Computed values

LaThBeSi3 (Imm2) by DFT-r2SCAN => resistivity ρ at 300 K 17.9 uOhm cm
zirconium beryllium silicide (ZrBeSi) (I41md) by DFT-PBEsol => resistivity ρ at 300 K 12.9 uOhm cm
yttrium aluminum silicide (YAlSi) (Cmcm) by DFT-r2SCAN => resistivity ρ at 300 K 15.7 uOhm cm
Pt2GaAl2 intermetallic (P-3m1) by DFT-r2SCAN => resistivity ρ at 300 K 7.6 uOhm cm
ZrNbGe2Sb2 (P4mm) by DFT-PBEsol => resistivity ρ at 300 K 26.1 uOhm cm
barium platinum arsenide (BaPtAs) (P63/mmc) by DFT-PBEsol => resistivity ρ at 300 K 71.1 uOhm cm
VB2 (vanadium diboride) (I41/amd) by DFT-r2SCAN => resistivity ρ at 300 K 12.6 uOhm cm [experiment: VB2 (P6/mmm): resistivity = 23 μΩ cm (298 K)]
NaY2Po3 (P-3m1) by DFT-PBEsol => resistivity ρ at 300 K 73.5 uOhm cm
calcium technetium silicide (CaTc2Si2) (I4/mmm) by DFT-PBEsol => resistivity ρ at 300 K 74.7 uOhm cm
barium actinium antimonide (BaAcSb) (I4/mmm) by DFT-PBEsol => resistivity ρ at 300 K 96.5 uOhm cm
platinum indium arsenide (Pt2InAs) (P-6m2) by DFT-PBEsol => resistivity ρ at 300 K 18.7 uOhm cm
calcium rhodium silicide (CaRh2Si2) (I4/mmm) by DFT-r2SCAN => resistivity ρ at 300 K 10.8 uOhm cm
lithium lanthanum iodide (LiLaI2) (P-6m2) by DFT-PBEsol => resistivity ρ at 300 K 52.7 uOhm cm
Rh2SbTe2 (P63/mmc) by DFT-r2SCAN => resistivity ρ at 300 K 34.9 uOhm cm
YbGaSn intermetallic (P63/mmc) by DFT-PBEsol => resistivity ρ at 300 K 27.3 uOhm cm
potassium cadmium tin phosphide (K2Cd2SnP) (P4/nmm) by DFT-PBEsol => resistivity ρ at 300 K 40.9 uOhm cm
CaNi2Zn3 intermetallic (P6/mmm) by DFT-PBEsol => resistivity ρ at 300 K 10.8 uOhm cm
PrPd5Zn2 intermetallic (I4/mmm) by DFT-r2SCAN => resistivity ρ at 300 K 17.5 uOhm cm
LaNiC2 (lanthanum nickel carbide) (Cc) by DFT-r2SCAN => resistivity ρ at 300 K 111.4 uOhm cm
Hf2TlC (P63/mmc) by DFT-r2SCAN => resistivity ρ at 300 K 12.2 uOhm cm
LaRu2SiP (I4mm) by DFT-r2SCAN => resistivity ρ at 300 K 26.3 uOhm cm
thorium niobium germanide (ThNbGe) (P4/nmm) by DFT-r2SCAN => resistivity ρ at 300 K 21.5 uOhm cm
CrB-type tantalum monoboride by DFT-r2SCAN => resistivity ρ at 300 K 9.0 uOhm cm [experiment: resistivity = 100 μΩ cm (293 K)]
RbBi2 (Fd-3m) by DFT-PBEsol => resistivity ρ at 300 K 32.1 uOhm cm
lithium copper germanide (LiCu2Ge) (Fm-3m) by DFT-r2SCAN => resistivity ρ at 300 K 7.2 uOhm cm
TiCuGa2 (P4/mmm) by DFT-r2SCAN => resistivity ρ at 300 K 12.7 uOhm cm
lithium tantalum hydride (Li2TaH5) (R-3m) by DFT-PBEsol => resistivity ρ at 300 K 78.4 uOhm cm
LuMgIn intermetallic (P-62m) by DFT-r2SCAN => resistivity ρ at 300 K 23.0 uOhm cm
titanium niobium hydride (TiNbH4) (P4/mmm) by DFT-r2SCAN => resistivity ρ at 300 K 22.9 uOhm cm
BaSn3 intermetallic (P63/mmc) by DFT-PBEsol => resistivity ρ at 300 K 31.4 uOhm cm [experiment: resistivity = 200 μΩ cm (single crystal, 300 K, four-probe)]
LiNi3Sn2 intermetallic (P6/mmm) by DFT-r2SCAN => resistivity ρ at 300 K 11.7 uOhm cm
D023 Pd3In by DFT-r2SCAN => resistivity ρ at 300 K 8.6 uOhm cm